DFT results

[r2SCAN+D3] tetragonal AlGeNa (No. 129): unit-cell parameter a = 4.119 angstrom, unit cell dimension c = 7.276 angstrom; vs measured: a = 4.163, c = 7.415 Å (anti-PbFCl type, single crystal, single-crystal XRD)
[r2SCAN+D3] monoclinic Ag₇P₃PbS₁₂ (No. 14): unit-cell parameter a = 10.769 angstrom, lattice constant b = 9.771 angstrom, unit cell dimension c = 21.141 angstrom, interaxial angle β = 118.86 °
[r2SCANh] dolerophanite (copper oxysulfate): unit-cell parameter a = 9.351 angstrom, lattice constant b = 6.289 angstrom, unit cell dimension c = 7.642 angstrom, interaxial angle β = 122.46 °; vs measured: a = 9.37, b = 6.319, c = 7.639 Å (on the paper's own axes)
[r2SCAN+rVV10] Heusler MnRh₂Sn: unit-cell parameter a = 6.230 angstrom; vs measured: a = 6.252 Å (diffraction)
[r2SCAN+D3] triclinic S₁₁Ta₂Tl₄ (No. 2): unit-cell parameter a = 7.742 angstrom, lattice constant b = 8.890 angstrom, unit cell dimension c = 13.269 angstrom, unit-cell parameter α = 72.90 °, interaxial angle β = 88.83 °, γ = 85.87 °
[vdW-DF3-opt2] C15 HoIr₂: unit-cell parameter a = 7.508 angstrom; vs measured: a = 7.503 Å (diffraction)
[r2SCAN+D3] O'3-sodium nickel oxide: unit-cell parameter a = 5.305 angstrom, lattice constant b = 2.815 angstrom, unit cell dimension c = 5.516 angstrom, interaxial angle β = 110.76 °; vs measured: a = 5.319, b = 2.845, c = 5.583 Å (Rietveld refinement of powder X-ray and neutron diffraction, on the paper's own axes)
[vdW-DF-cx] monoclinic Ba₂GaSe₄ (No. 14): unit-cell parameter a = 13.162 angstrom, lattice constant b = 6.402 angstrom, unit cell dimension c = 20.405 angstrom, interaxial angle β = 104.41 °; vs measured: a = 13.239, b = 6.431, c = 20.643 Å (single crystal, single-crystal X-ray diffraction, on the paper's own axes)
[HSE06+D3] Fe2P-type GePd₂: unit-cell parameter a = 6.638 angstrom, unit cell dimension c = 3.353 angstrom; vs measured: a = 6.712, c = 3.408 Å (Fe2P type)
[DFT (LDA)] Cr3Si-type AlMo₃: unit-cell parameter a = 4.888 angstrom; vs measured: a = 4.95 Å (A15)
[vdW-DF3-opt2] tetragonal scheelite bismuth vanadate: unit-cell parameter a = 5.133 angstrom, unit cell dimension c = 11.657 angstrom; vs measured: a = 5.147, c = 11.722 Å (tetragonal scheelite type)
[rVV10] monoclinic boron carbide (B₄C) (No. 8): unit-cell parameter a = 8.776 angstrom, lattice constant b = 5.615 angstrom, unit cell dimension c = 5.066 angstrom, interaxial angle β = 118.84 °